Calculated properties

GGA-PBE gives a 2D form of Pt2Se3Te (remark: doubtful) an ionization potential of 4.93 eV.
PBE+D3 predicts that the Va_{O} (q = 0) defect (site 2 of 4) in MgZn3O4 in P3m1 (32 atoms per supercell) has a calculated widest gap near the Fermi level of 1.235 eV and a calculated gap between filled and empty levels of 1.235 eV. Experimentally, MgZn3O4 (alloy, P63mc) has a band gap of 3.83 eV (film, optical absorption).
HSE06 predicts that P substituting for S (site 2 of 5) in MgZn4S5 in R3m (6.67% P) has a calculated widest gap near the Fermi level of 1.652 eV, a calculated gap between filled and empty levels of 1.066 eV, a net spin moment of the cell of 1 μB and a largest spin moment on one atom of 0.326 μB.
rigid-ion Morse (force field) gives the (001) surface of MgO in Fm-3m (16.8 Å film) a surface energy of 1.11 J/m². As measured, it has a surface energy of 1.2 J/m² ((001) face, extrapolated to 0 K).
GGA-PBEsol gives the Ge2SiC (100) surface in Pmn2_1 (film 6.2 angstroms in thickness) a density of states within about 0.2 eV of the Fermi level of 0.213 states/eV per atom.
GGA-PBE gives the CrTaO4 (100) surface in Cmmm (film 9.8 angstroms in thickness) a work function of 4.97 eV.
GGA-PBE predicts that the (101) surface of TiV4Si3 in I4/mcm (6.3 Å film) has a work function of 4.03 eV.
GGA-PBE predicts that the VCoCu (100) surface in I4mm (film 6.0 angstroms in thickness) has a mean distance to the nearest neighbour of 2.351 Å, a distance between the film's outermost nuclei of 4.674 Å and a shortest distance between two atoms of 2.276 Å.
GGA-PBEsol gives the Fe_{Zn} defect (site 3 of 3) in Mg2Zn3O5 in Cm (site fraction 1/9) a lattice constant a of 10.74 Å, a lattice constant b of 3.247 Å, a lattice constant c of 7.888 Å, a mean distance from the doped site to its 4 nearest neighbours of 1.963 Å and a change in volume per atom of 0.354 %.
GGA-PBE gives the (010) surface of strontianite (SrCO3) in Pnma (10.3 Å film) a surface energy of 0.79 J/m².
PET-OMat-S (machine-learned potential) predicts that Fe3Ni5 in P2/m has an energy of formation of -0.02 eV per atom.
GGA-PBE predicts that the B_{Si} defect (next to 4 Si) in SiGe in P-6m2 (site fraction 1/16) has a lattice constant a of 3.906 Å, a lattice constant c of 12.98 Å, a mean distance from the doped site to its 4 nearest neighbours of 2.131 Å and a change in volume per atom of -2.917 %.
GGA-PBE gives the LaIn3 (111) surface in Pm-3m (film 8.3 angstroms in thickness) a mean distance to the nearest neighbour of 3.294 Å, a distance between the film's outermost nuclei of 5.557 Å and a shortest distance between two atoms of 3.218 Å.
PET-OMat-S (machine-learned potential) predicts that CoNi2 in P-3m1 has a volume of 10.8 Å³ per atom.
GGA-PBE predicts that Mo substituting for Ta in TaNb3N4 in P-6m2 (1 in 4) has a substitution energy of 1.27 eV.
GGA-PBE gives Pb2SSe in R-3m a volume of 28.5 Å³ per atom.
GGA-PBEsol predicts that LaLuTaAsO8 in Cm has a mean electron mass of 0.99 electron masses.
GGA-PBEsol predicts that the Sb_{S} defect (next to 1 Mg and 3 Zn) in Mg2Zn2S3Se in P3m1 (+1.6% biaxial strain in the (0001) plane (indexed on the ordered cell), 8.33% Sb doping) (remark: doubtful: the moment doesn't fit the electron count, so bands are partly filled on this k-mesh) has a net spin moment of the cell of 0.556 μB and a largest spin moment on one atom of 0.130 μB.
GGA-PBEsol gives La substituting for Ba (site 3 of 3) in Ba4Nb2O9 in P63/m (1 in 8) a lattice constant a of 6.055 Å, a lattice constant c of 15.81 Å, a mean distance from the doped site to its 6 nearest neighbours of 2.365 Å and a change in volume per atom of -3.904 %.
SevenNet-0 (machine-learned potential) predicts that the NiFe (10-10) surface in R-3m (film 3.6 angstroms in thickness) has a surface energy of 2.17 J/m².
r²SCAN predicts that a 2D form of TiS2 in P-3m1 (5-layer-thick film) (remark: doubtful) has a work function of 5.94 eV.
PET-OMat-S (machine-learned potential) gives Tl4SeS3 in Fmm2 an energy of formation of -0.24 eV per atom.
r²SCAN predicts that Si5CGe4 in Imm2 has a calculated band gap of 0.00 eV.
GGA-PBE predicts that a (11-20) slab of GaAlAs2 (~8 Å thick ({110} of the parent cubic lattice), outermost As replaced by P) has an electron affinity of 4.10 eV.